DFT results

- Hf2CuGa (space group Amm2, no. 38): r2SCAN formation energy -0.4 eV per atom
- ordered NaMgSb0.5P0.5 (space group P4/nmm, no. 129), 2 + 2 superlattice: PBEsol formation energy -0.5 eV per atom
- Cu2AgZn (space group P4/mmm, no. 123): BLYP formation energy 0.0 eV per atom
- RbGaPH (space group P63mc): PET-OMAD-S+D3(BJ) (machine-learned potential) formation energy -0.4 eV per atom
- CsZnAs (space group C2/m): PBEsol+D3 formation energy -0.4 eV per atom
- Co2Al5 (space group C2/m, no. 12): HSE06 formation energy -0.2 eV per atom; vs experimental value: Co2Al5 (P63/mmc): formation enthalpy = -70 kcal/mol (298 K)
- HAlO2 (space group Cmc21): LDA (remark: doubtful: it includes the strain energy of another functional's geometry) formation energy -2.6 eV per atom; vs experimental value: formation enthalpy = -2.576 eV/atom (powder, 298 K, high-temperature oxide-melt drop solution calorimetry)
- Na3In3SeS5 (space group P31m, no. 157): r2SCAN formation energy -1.1 eV per atom
- RbNaMg2P2 (space group P4mm): MS1 formation energy -0.7 eV per atom
- YAlCO (space group R-3m): SevenNet-l3i5+D3(BJ) (machine-learned potential) formation energy -1.7 eV per atom
- BaV2O6 (space group C222, no. 21): PBEsol formation energy -2.7 eV per atom; vs experimental value: formation enthalpy = -2282 kJ/mol (298 K)
- Ge3PbC4 (space group Pm, no. 6): optB88-vdW formation energy 0.9 eV per atom
- RbKCa2As2 (space group P4mm): PBEsol formation energy -0.9 eV per atom
- Ni2PdSi2 (space group P4/mbm): GAM formation energy -0.9 eV per atom
- Au2InBS4 (space group I-4): r2SCAN formation energy -0.3 eV per atom
- MoWO6 (space group P-1): r2SCAN formation energy -2.2 eV per atom
- ordered Cd0.5Mg0.5S0.25Te0.5Se0.25 (space group Amm2, no. 38): PBEsol formation energy -0.8 eV per atom
- Ba2CaB2S6 (space group C2/m): LDA (remark: doubtful: it includes the strain energy of another functional's geometry) formation energy -1.5 eV per atom
- Mo2RhAl (space group Pmmm, no. 47): RPA@r²SCAN (remark: doubtful: it includes the strain energy of another functional's geometry) formation energy -0.2 eV per atom
- Al4TeSeS2Br4 (space group P1, no. 1): optB88-vdW formation energy -1.3 eV per atom
- ordered K0.5Rb1.5BrClF2 (space group Amm2, no. 38): r2SCAN formation energy -2.0 eV per atom
- Hf2GaP (space group Cmcm): r2SCAN formation energy -1.0 eV per atom
- Y4Te3S4 (space group C2/m, no. 12): MACE-MPA-0 (machine-learned potential) formation energy -1.7 eV per atom
- B3N2As (space group P3m1, no. 156): PBEsol formation energy -0.2 eV per atom
- Fe2Pt3 (space group I4/mmm, no. 139): PBEsol formation energy -0.2 eV per atom
- ordered KAl0.5Ga0.5Te2 (space group I-42m, no. 121): HSE06 formation energy -0.9 eV per atom
- BeCu2GeSe4 (space group I-42m): r2SCAN formation energy -0.4 eV per atom
- Sc2Zr3N4 (space group P-3m1, no. 164): r²SCAN+rVV10 formation energy -1.9 eV per atom
- CaScZnGa (space group F-43m): SCAN+rVV10 formation energy -0.4 eV per atom
- LaInS2 (space group R-3m, no. 166): PBEsol formation energy -1.4 eV per atom
- HfMoC (space group P31m, no. 157): PET-OMat-S (machine-learned potential) formation energy -0.5 eV per atom
- Na2Li2BaP2 (space group R-3m, no. 166): HSE06 formation energy -0.8 eV per atom